Simulation summary

MoSTe in Pnma, substitutional Sb impurity at the Te site (Sb_Te), 1 in 8 by HSE06+D3(BJ) -> calculated largest eigenvalue gap in the neighborhood of the Fermi level 0.469 eV, calculated energy of the lowest unoccupied state relative to the highest occupied state 0.000 eV
SnGeO4 in Cmmm, Se substituting for O (next to 2 Ge and 1 Sn), 1 in 16 by HSE06 -> calculated largest eigenvalue gap in the neighborhood of the Fermi level 1.251 eV, calculated energy of the lowest unoccupied state relative to the highest occupied state 1.251 eV
NaLa2TaO6 in R3, neutral La vacancy (site 2 of 2), 30-atom cell by HSE06 -> calculated largest eigenvalue gap in the neighborhood of the Fermi level 4.248 eV, calculated energy of the lowest unoccupied state relative to the highest occupied state 0.124 eV, net spin magnetic moment per cell 3 μ_B, maximum local spin moment 0.396 μ_B
CaO8Zn7 in P3m1, substitutional S impurity at the O site (S_O) (site 1 of 4), 6.25% S by DD-PBE0 -> calculated largest eigenvalue gap in the neighborhood of the Fermi level 2.589 eV, calculated energy of the lowest unoccupied state relative to the highest occupied state 2.589 eV
γ-magnesium orthosilicate, substitutional C impurity at the O site (C_O), 1 in 32 by HSE06 -> calculated largest eigenvalue gap in the neighborhood of the Fermi level 3.849 eV, calculated energy of the lowest unoccupied state relative to the highest occupied state 3.849 eV, net spin magnetic moment per cell 2 μ_B, maximum local spin moment 1.017 μ_B; vs observed: undoped Mg2SiO4 (forsterite, Pnma): band gap 8.7 eV (300 K, normal-incidence specular reflectance)
Pb2SSe in Cmmm, Sn substituting for Pb (next to 2 S and 4 Se), 12.5% Sn by revPBE0 -> calculated largest eigenvalue gap in the neighborhood of the Fermi level 1.176 eV, calculated energy of the lowest unoccupied state relative to the highest occupied state 1.176 eV; vs observed: undoped PbS0.5Se0.5 (alloy, Fm-3m): band gap 0.33 eV (300 K)
Pt4S10Sn in P-1, substitutional Rh impurity at the Pt site (Rh_Pt) (site 2 of 2), 1 in 8 by N12 -> calculated largest eigenvalue gap in the neighborhood of the Fermi level 0.768 eV, calculated energy of the lowest unoccupied state relative to the highest occupied state 0.000 eV
inverse spinel nickel manganite in Imma by HSE06 -> calculated largest eigenvalue gap in the neighborhood of the Fermi level 1.293 eV, calculated energy of the lowest unoccupied state relative to the highest occupied state 1.293 eV, maximum local spin moment 4.437 μ_B